Calculated properties

Q: What does PBEsol give for Ru2PO5 (space group I41/amd)?
A: The volume is 11 Å3/atom.

Q: What does PBEsol give for triclinic CuWO4 (under an applied pressure of 3 GPa)?
A: The volume is 11 Å3/atom.
Experimentally, CuWO4 (P-1) at ambient pressure has a volume of 11.02 Å³/atom (diffraction).

Task: estimate the PBEsol result for SrLa2SnO6 (space group R3) (R3 ordering, 62% unlike pairs) (remark: doubtful: a label or description may not fit the structure that was computed).
Answer: volume 16 Å3/atom

Q: What does r2SCAN+rVV10 give for LaRhH6 (space group R-3m)?
A: The volume is 9 Å3/atom.

Q: What does rev-vdW-DF2 give for Cs2TlScCl6 (space group P4/mmm)?
A: The volume is 33 Å3/atom.

Task: estimate the rVV10 result for GeH3BCl5PSn (space group P21/m) (under an applied pressure of 1 GPa).
Answer: volume 23 Å3/atom

Task: estimate the SevenNet-l3i5 (machine-learned potential) result for PdCN2 (space group P63/mmc).
Answer: volume 12 Å3/atom

Q: What does PET-OMat-S (machine-learned potential) give for FeTi2Ga2 (space group P4/mbm) (+3% (001) biaxial strain)?
A: The volume is 16 Å3/atom.

Task: estimate the PBEsol result for In5GaP4Sb2 (space group Pmm2) (+1.6% (010) biaxial strain).
Answer: volume 28 Å3/atom

Task: estimate the r2SCAN+D3(BJ) result for In2Al2STe3 (space group P3m1) (-1% biaxial strain in the (0001) plane).
Answer: volume 31 Å3/atom

Q: What does SevenNet-0 (machine-learned potential) give for Y2GdScS6 (space group C2/m)?
A: The volume is 22 Å3/atom.

Q: What does HSE06 give for Ca2TiO4 (space group P4122)?
A: The volume is 14 Å3/atom.

Q: What does AM05 give for rock-salt HfC?
A: The volume is 12 Å3/atom.

Task: estimate the PBEsol result for monoclinic AgCNS (-1% (100) biaxial strain) (remark: doubtful: it relaxed to a cell whose proportions differ from the given one's by over 8%).
Answer: volume 17 Å3/atom
Experiment gives unstrained AgCNS (C2/c) a volume of 18.00 Å³/atom (293 K, diffraction).

Q: What does PET-MAD-S 1.6 (machine-learned potential) give for Cs2NiTeO6 (space group P-3m1) (at 4 GPa)?
A: The volume is 17 Å3/atom.

Task: estimate the r2SCAN+D3(BJ) result for CN2OSe2 (space group P212121).
Answer: volume 18 Å3/atom